Computed values

## ordered Hg₀.₅Zn₀.₅S [R3m], keeping the CdZnS₂ lattice
GGA-PBE results
arithmetic mean of the Voigt and Reuss shear moduli: 21.06 GPa
Hill Young's modulus E_H: 56.75 GPa
second-order elastic constant C11: 90.53 GPa
second-order elastic constant C12: 44.22 GPa
second-order elastic constant C13: 44.30 GPa

## Re3Mn3In2C2 [P4mm], +0.5% biaxial strain in the (110) plane
GGA-PBEsol results
remark: not the ground state
magnetization M: 0.68 μ_B/atom

## PbSi₄Ge₅ [Cm]
GGA-PBE results
ΔH_f: 0.11 eV atom⁻¹

## yttrium boride YB₆ [Pm3̄m], keeping the LaB₆ lattice
GGA-PBEsol results
lowest zone-centre optic mode frequency (negative when imaginary): 80.55 1/cm

## InGaNAs [Pmm2], -3% biaxial strain in the (100) plane, other dimensions held
SCAN results
theoretical VBM–CBM gap: 0.00 eV

## Ir11Ni [P-6m2], at 4 GPa
PET-OMAD-S (machine-learned potential) results
remark: without LO-TO splitting
highest phonon wavenumber at q = 0 (without LO–TO splitting): 268 1/cm

## alpha-Ga₂O₃ [R3̄c]
DFT-LDA results
volume per atom: 9.6 A^3/atom
observed: Ga2O3 (C2/m): volume 10.44 Å³/atom (273 K, diffraction)

## MnPtNi₂ intermetallic [Cmmm]
GGA-PBEsol results
remark: not the ground state
mass density: 12.41 g/cm3
average nearest-neighbor distance ⟨d_NN⟩: 2.571 angstrom
lattice parameter along the a axis: 5.182 angstrom
length of lattice vector b: 7.086 angstrom
cell length c: 2.679 angstrom
mean distance d_avg of the 12 nearest atoms from the Mn site: 2.592 angstrom